DFT results

MgZn2Te3 (P3m1), +1.6% isotropic strain within the (11-20) plane by r2SCAN -> strain energy per atom 3.838 meV per atom, mean in-plane stress (negative in compression) 1.322 GPa
betaII-lithium orthovanadate by r2SCANh -> calculated min. direct gap 5.365 eV; vs measured: optical gap = 3.87 eV (single crystal, UV-visible transmission edge)